Computed values

formula  space group  system  experiment  theory  remark  result
trigonal lanthanum zirconium tantalum oxide (LaZrTaO6)  P-31c  on the lattice of LaTiTaO6  -  HSE  -  calculated smallest direct gap 5.967 eV
monoclinic BaSiP2O8  C2/m  -2% uniaxial strain along [010]  -  BLYP  -  calculated smallest direct gap 5.735 eV
tetragonal BeZnGe2As4  I-4  +6.75% shear strain between [100] and [001]  -  PBEsol+D3(BJ)  doubtful: the gap is so narrow that the bands may be crossed or inverted  calculated smallest direct gap 0.359 eV
tetragonal zinc tin phosphide  P-4m2  -0.8% biaxial strain in the (001) plane  unstrained ZnSnP2 (I-42d): band gap 1.45 eV (298 K)  r²SCAN  -  calculated smallest direct gap 0.983 eV
Rb2NaGaI4  P2/m  at 1 GPa  -  r2SCAN+SOC  -  calculated smallest direct gap 3.332 eV
monoclinic tungsten trioxide  P21/c  -2% uniaxial strain along [100]  unstrained WO3 (P21/c): smallest direct gap 3.5 eV (direct optical gap, photoelectrochemical)  LDA  -  calculated smallest direct gap 1.768 eV
orthorhombic Cu2CdSiS4  Pmn21  -0.75% uniaxial strain along [010]  unstrained Cu2CdSiS4 (orthorhombic, Pmn21): band gap 2.45 eV  GGA-PBEsol  -  calculated smallest direct gap 1.065 eV
orthorhombic indium aluminum phosphide (In3AlP4)  Pmm2  on the lattice of In3AlAs4  In3AlP4 (alloy, P63mc): band gap 2.05 eV (nanostructure, 300 K, cathodoluminescence)  M06-SX  -  calculated smallest direct gap 1.306 eV
LiThNSe  R-3m  +6.75% shear strain between [11-20] and [1-100]  -  HSE  -  calculated smallest direct gap 2.878 eV; energy relative to the unstrained cell 12.19 meV/atom; shear stress 3.045 GPa
ScAlN2  P3m1  at 10 GPa  -  PBE0  -  calculated smallest direct gap 3.903 eV
HfO2  Pca21  +1% uniaxial strain along [100], other dimensions held  unstrained HfO2 (phase not stated): smallest direct gap 5.9 eV  CAM-B3LYP  -  calculated smallest direct gap 9.490 eV
In2PAs  R3m  -  -  HSE  -  calculated smallest direct gap 0.771 eV
tetragonal yttrium arsenate  I41/a  on the lattice of ScAsO4  -  GW (G₀W₀@HSE06)  -  calculated smallest direct gap 8.360 eV
InGa2AlSb4  Amm2  -2% biaxial strain in the (100) plane  -  HSE  -  calculated smallest direct gap 0.787 eV; energy relative to the unstrained cell 8.831 meV/atom; mean in-plane stress, positive in tension -2.342 GPa
ZnSiSb2  I-42d  -  -  HSE  -  calculated smallest direct gap 1.291 eV
YGa3N4  Pmm2  -  -  r²SCAN  -  calculated smallest direct gap 2.114 eV
CaCdZnS3  Cm  -  -  DD-r2SCANH  -  calculated smallest direct gap 3.854 eV
rhombohedral sodium tantalate  R-3  -  NaTaO3 (perovskite, Pnma): band gap 4.0 eV (approximate)  DSH  -  calculated smallest direct gap 8.135 eV
monoclinic Rb2H2Se  C2/c  -  -  DD-RSH-CAM  -  calculated smallest direct gap 5.495 eV
Cd2MgHg2ZnS6  Cm  -1% biaxial strain in the (001) plane  -  MS1  -  calculated smallest direct gap 1.206 eV
In5GaSb6  P-4m2  -  -  HSE  -  calculated smallest direct gap 0.270 eV
rhombohedral CdMg4S2Se3  R3m  -  -  r2SCAN+rVV10  -  calculated smallest direct gap 2.653 eV
rhombohedral CdZn4SSe4  R3m  -  -  evGW0@PBEsol  -  calculated smallest direct gap 1.867 eV
scheelite-type zirconium germanate  -  +1.5% biaxial strain in the (001) plane, other dimensions held  -  TASK  -  calculated smallest direct gap 5.221 eV
zinc-blende boron phosphide  -  -0.8% uniaxial strain along [001]  BP (F-43m): smallest direct gap 4.25 eV (film, photo- and electroreflectance)  SCAN0  -  calculated smallest direct gap 5.191 eV; energy relative to the unstrained cell 0.856 meV/atom; uniaxial stress, positive in tension -2.887 GPa
Al5PAs2Sb2  Imm2  -  -  HSE  -  calculated smallest direct gap 1.610 eV; hole mass (harmonic mean over directions) 0.253 m_e
rhombohedral Cu3TaS3Te  R3m  +1.12% shear strain between [0001] and [1-100]  -  r²SCAN  -  calculated smallest direct gap 2.241 eV
monoclinic Ag2CdSnSTe3  Cm  -3% uniaxial strain along [010]  -  GW (G₀W₀@r2SCAN)  -  calculated smallest direct gap 0.559 eV
NaYO2  I41/amd  -  -  r²SCAN  -  calculated smallest direct gap 4.977 eV
monoclinic AlGa2P2Sb  Cm  +2% biaxial strain in the (100) plane, other dimensions held  -  GW (G₀W₀@HSE06)  -  calculated smallest direct gap 1.806 eV
LiInSnTe3Se  P1  -  -  HSE  -  calculated smallest direct gap 1.892 eV
rhombohedral BaSb2Te4  R-3m  -  -  SCAN  -  calculated smallest direct gap 0.365 eV